Calculated properties

Ru3Ta (Pm-3m); DFT (PBEsol); DOS within ~0.2 eV of E_F 1.152 states/eV per atom; average v_F 4.670 10⁵ m/s
WMoN2 (Pmm2), +0.75% uniaxial strain along [100]; LAK; DOS within ~0.2 eV of E_F 0.519 states/eV per atom; average v_F 5.528 10⁵ m/s
SSeSn, 2D sheet, in-plane ε_xx = ε_yy = +3%; DFT (PBEsol) (remark: doubtful); IP 6.6 eV
SrTiN2 (P-6m2); DFT (PBE); mean atomic volume 16 Å³ per atom
IrPdPt2Si4 (Pm), (001) plane strained biaxially by -1%; DFT (r2SCAN); mean atomic volume 15 Å³ per atom
Ag5Cl4F (I4/mmm); DFT (PBEsol); mean atomic volume 20 Å³ per atom
beta-GaSe; PBE+D3(BJ); density 5.033 g/cm³; mean nearest-neighbor separation 2.460 Å; unit-cell edge length a 3.770 Å; cell length c 15.94 Å; smallest separation between any gallium atom and another atom 2.443 Å [experiment: density = 5.03 g/cm³ (hexagonal), a = 3.749, c = 15.907 Å]
NO2SrTa (Ama2); HSE06@PBE; calculated E_g^dir 2.483 eV [experiment: NO2SrTa (tetragonal perovskite, I4/mcm): band gap = 2.1 eV (powder, diffuse reflectance)]
BiCu6Ga (Pmm2); PET-OMat-S (machine-learned potential); G_H 20.82 GPa; Young's modulus (Voigt–Reuss–Hill average) 58.23 GPa; Poisson's ratio (Hill) 0.398; longitudinal acoustic velocity (polycrystalline average) 3.607 km/s; aggregate shear-wave velocity V_S 1.485 km/s; Debye temperature from elastic constants 205.1 K
FeO6Zn5 (Cm); hybrid DFT (HSE06); largest local magnetic moment (spin contribution) 3.312 μB
FeMnNi9Pt (P4mm); DFT (r2SCAN); net spin moment 1.1 Bohr magnetons per atom
alpha-quartz SiO2 (P3221); DFT (PBE); calculated E_g^dir 5.897 eV [experiment: SiO2 (P42/mnm): optical gap = 8.75 eV (single crystal, 290 K, optical absorption threshold)]
Ni3Pd (Cmmm); DFT (PBE); distance from nickel to the furthest atom in its first coordination sphere 3.133 Å
BaO6SrZr2 (Fm-3m), (001) plane strained biaxially by -0.8%; PET-OMAD-S+D3(BJ) (machine-learned potential); total energy per atom referenced to zero strain 2.194 meV atom⁻¹; mean in-plane stress σ_∥ (positive = tensile) -3.161 GPa
Sn4ZnSe5 (I4/mmm); DFT (LDA); formation energy per atom -0.3 eV atom⁻¹
CoMoO6Sc2 (C2/m); DFT (PBE) (remark: doubtful); density 4.822 g/cm³; mean nearest-neighbor separation 1.993 Å; unit-cell edge length a 9.734 Å; cell length b 5.544 Å; cell length c 5.038 Å; β angle of the conventional unit cell 120.3 degrees
rhombohedral Sb, (11-20) plane strained biaxially by +2.25%; DFT (PBEsol); unit-cell edge length a 4.372 Å; cell length c 11.28 Å; density 6.620 g/cm³; mean nearest-neighbor separation 2.918 Å; shortest center-to-vertex distance in the Sb coordination polyhedron 2.918 Å; distance from antimony to the furthest atom in its first coordination sphere 3.406 Å [experiment: unstrained Sb (R-3m): a = 4.31, c = 11.279 Å (powder, 298 K), density = 6.6 g/cm³ (specific gravity)]
Hf3N4 (I-43d); DFT (PBEsol); lowest ω_opt(Γ) (< 0 if imaginary) 57.35 1/cm; average ε_∞ 6.532; direction-averaged n(0) 2.556; birefringence Δn (n_e − n_o) 0.000
Al8Mo3 (C2/m); DFT (r2SCAN); DOS within ~0.4 eV of E_F 0.163 states/eV per atom
As2Ga4PSb (P3m1); DFT (PBEsol); mean atomic volume 23 Å³ per atom
HfSi8TiZr2 (Cm); PET-MAD-S 1.6 (machine-learned potential); formation energy per atom -0.6 eV atom⁻¹
Al6CoNi2 (I4/mmm); SevenNet-0 (machine-learned potential); lowest ω_opt(Γ) (< 0 if imaginary) 104.1 1/cm
B2 AlNi; DFT (PBEsol); bulk modulus B 174 GPa [experiment: bulk modulus = 158 GPa]
CN2NbW2 (P-6m2), -1.2% axial strain in the [0001] direction; PET-OMAD-S (machine-learned potential); total energy per atom referenced to zero strain 2.741 meV atom⁻¹; uniaxial stress (tension positive) -7.255 GPa